Calculated properties

glaserite-type K₃YV₂O₈ was studied in HSE06 hybrid DFT, where its calculated band-gap energy equals 4.98 eV.

Measurements on Cu2ZnGeSe2S2 (alloy, I-4) find a band gap of 1.69 eV (film, external quantum efficiency edge). Within HSE06 hybrid DFT, Cu₂ZnGeSe₂S₂ (Pmn2₁, #31) is found to have a calculated band-gap energy of 1.46 eV.

Mg₃In₂Se₆ (R3, #146) was studied in DD-r2SCANH with spin-orbit coupling, where its calculated band-gap energy equals 2.51 eV.

Within evGW0, AgAsO₃ (R3̄, #148) is found to have a calculated band-gap energy of 2.74 eV.

Within DD-r2SCANH with spin-orbit coupling, CaY₂O₄ (Fd3̄m, #227) is found to have a calculated band-gap energy of 7.16 eV.

SrO₃ (Aea2, #41) was studied in HSE06 hybrid DFT, where its calculated band-gap energy equals 4.54 eV.

In experiments on YRuO3 (Pnma), the band gap is 0.07 eV (temperature dependence of resistivity). Within r2SCANh, YRuO3 (Pnma) is found to have a calculated band-gap energy of 1.38 eV.

MnTa₂O₆ (P4₂/mnm, #136) was studied in HSE06 hybrid DFT, where its calculated band-gap energy equals 3.27 eV.

AgCd₂AlS₄ (I4̄2m, #121) was studied in G0W0 with spin-orbit coupling, where its calculated band-gap energy equals 2.75 eV.

In the lab, LaVO4 (P21/c) shows a band gap of 3.5 eV (monoclinic monazite, powder). Within DD-RSH-CAM with spin-orbit coupling, LaVO4 (P21/c) is found to have a calculated band-gap energy of 6.68 eV.

Within an optimally tuned hybrid with spin-orbit coupling, Li₂InAlTe₄ (C2, #5) is found to have a calculated band-gap energy of 3.01 eV.

Within HSE06 hybrid DFT, CuCd₂AlTe₄ (I4̄2m, #121) is found to have a calculated band-gap energy of 1.79 eV.

Within HSE06 hybrid DFT, BeCN₂ (I4̄m2, #119) is found to have a calculated band-gap energy of 4.97 eV.

Within r2SCAN meta-GGA, VCrGeC (P3̄m1, #164) (spin polarisation off) is found to have a calculated band-gap energy of 0.00 eV.

Within HSE06 hybrid DFT, Mg₂Ti₃O₈ (P6₃mc, #186) is found to have a calculated band-gap energy of 4.40 eV.

Mg(SH)I (P6₃mc, #186) was studied in HSE06 hybrid DFT, where its calculated band-gap energy equals 4.30 eV.